rock-salt TaC (Fm-3m), -1% biaxial strain in the (001) plane by DFT (PBE) → mean atomic volume 11.0 Å³/atom [experiment: unstrained TaC (Fm-3m): volume = 11.04 Å³/atom (diffraction)]
Li5Cl4Br (I4/mmm), under 8 GPa by DFT (PBEsol) (remark: without LO-TO splitting) → maximum zone-center phonon frequency (no LO-TO splitting) 434 cm⁻¹ [experiment: LiBr0.2Cl0.8 (alloy, Fm-3m): highest zone-centre phonon = 189 cm⁻¹ (film, 295 K, far-infrared transmission minimum)]
CdSnSb2 (R3m) by r2SCAN meta-GGA → DOS near E_F (about ±0.2 eV) 0.174 states/eV per atom, average v_F 4.458 10⁵ m/s
Na2CdSe2 (Ibam), in the Na2ZnSe2 lattice by DFT (PBEsol) → average electron effective mass 0.17 m₀
PdNi3GeSi3 (Pm) by MACE-MPA-0 (machine-learned potential) → wavenumber of the lowest-lying optical phonon at the Brillouin zone centre (negative if imaginary) 109.2 cm⁻¹
B1 potassium iodide by r2SCAN meta-GGA → mean atomic volume 44.6 Å³/atom [experiment: volume = 44.09 Å³/atom (diffraction)]
Cu (Fm-3m) by PET-OMAD-S (machine-learned potential) → mean atomic volume 11.3 Å³/atom [experiment: volume = 11.60 Å³/atom (diffraction)]
Pb3CdTe4 (Imma), under biaxial strain of -1.6% in the (100) plane by r2SCAN meta-GGA → total energy per atom referenced to zero strain 7.031 meV atom⁻¹, mean in-plane stress (negative in compression) -2.128 GPa
Co3InPbS2 (R-3m), under biaxial strain of -1.5% in the (0001) plane by DFT (PBEsol) → unit cell dimension a 5.215 Å, c 13.59 Å, ρ 8.759 g/cc, average nearest-neighbor distance 2.288 Å, minimum first-shell distance around Co 2.137 Å, distance from Co to its farthest first-shell neighbor 2.137 Å
elemental silicon-III, under biaxial strain of +2% in the (001) plane by PET-OMAD-S (machine-learned potential) (remark: without LO-TO splitting) → maximum zone-center phonon frequency (no LO-TO splitting) 451 cm⁻¹ [experiment: unstrained Si (Fd-3m): highest zone-centre phonon = 520 cm⁻¹ (Raman scattering)]
B2 cobalt monoaluminide by rSCAN → DOS near E_F (about ±0.2 eV) 0.348 states/eV per atom, average v_F 3.001 10⁵ m/s, direction-averaged ω_p 3.882 eV, direction-averaged ρλ 19.02 10⁻¹⁶ Ω m²
WMoS4 (Pm), under biaxial strain of +1% in the (001) plane by GW (G0W0@PBE) → calculated minimum direct band gap 2.082 eV [experiment: unstrained Mo0.5W0.5S2 (alloy, 2H, P63/mmc): smallest direct gap = 1.94 eV (80 K, reflectance spectroscopy)]
Sc2MgSnO6 (P-6m2) by DFT (PBE) → directionally averaged hole effective mass (harmonic mean) 1.090 m₀
Li4CoF7 (F-43m) by DFT (PBEsol) → calculated VBM–CBM gap 0.00 eV
HfZrCN (Cm), [100] axis strained uniaxially by -1.6% by DFT-LDA → mean atomic volume 11.7 Å³/atom
In2GaAlO6 (P-6m2) by HSE06@PBE → calculated VBM–CBM gap 3.47 eV
VPd3Ni2SiGe2 (Pm), under biaxial strain of -1.2% in the (001) plane by DFT (PBEsol) → mean atomic volume 13.4 Å³/atom
GeSiO4 (P21) by DFT (PBEsol) (remark: doubtful) → directionally averaged hole effective mass (harmonic mean) 3.413 m₀
Sn2CO6 (C222) by r2SCAN meta-GGA → mean atomic volume 16.4 Å³/atom
HfSSe (P3m1) by HSE06 hybrid DFT → calculated minimum direct band gap 2.384 eV
NbWS4 (P-6m2), under biaxial strain of +0.5% in the (0001) plane by PBE+D3(BJ) → DOS near E_F (about ±0.2 eV) 0.428 states/eV per atom, total energy per atom referenced to zero strain 0.622 meV atom⁻¹, mean in-plane stress (negative in compression) 1.344 GPa
MoCrB2 (I41md) by DFT (PBE) → enthalpy of formation -0.49 eV per atom
Sc2GaAlO6 (Cm) by GLLB-SC → average electron effective mass 0.49 m₀
Ba2SrTi3O9 (Pm) by HSEsol → calculated VBM–CBM gap 3.49 eV
anatase TiO2 (I41/amd) by DFT (PBE) → mean atomic volume 11.7 Å³/atom [experiment: volume = 11.36 Å³/atom (diffraction)]
NbRu (P4/mmm), at 15 GPa by vdW-DF-C09 (remark: doubtful: the average over energy may be far from the value at the Fermi level itself, and can even change the other way) → DOS near E_F (about ±0.2 eV) 1.101 states/eV per atom
palladium ditelluride (PdTe2) (Pbca) by vdW-DF-cx (remark: doubtful: it includes the strain energy of another functional's geometry) → energy relative to the pyrite phase -4.810 meV atom⁻¹
zinc-blende beryllium selenide (F-43m), under +3% shear between [110] and [001] by r2SCANh → calculated minimum direct band gap 5.480 eV [experiment: unstrained BeSe (zincblende, F-43m): smallest direct gap = 5.5 eV (direct gap at zone centre)]
copper antimony disulphide (CuSbS2) (R3m), under 4 GPa by r2SCAN meta-GGA → DOS near E_F (about ±0.2 eV) 0.555 states/eV per atom, average v_F 4.981 10⁵ m/s
Sc4Ir7Co (C2/m), +2.4% [001] uniaxial strain, lateral dimensions fixed by MACE-MPA-0 (machine-learned potential) → total energy per atom referenced to zero strain 8.905 meV atom⁻¹, uniaxial stress (tension positive) 7.021 GPa
Sr2TiNbO6 (P4/mmm), +0.8% uniaxial strain along [100] by DFT (PBE) → mean atomic volume 12.9 Å³/atom
TaNbCN (P4/mmm) by PET-MAD-S 1.6 (machine-learned potential) → wavenumber of the lowest-lying optical phonon at the Brillouin zone centre (negative if imaginary) -165.0 cm⁻¹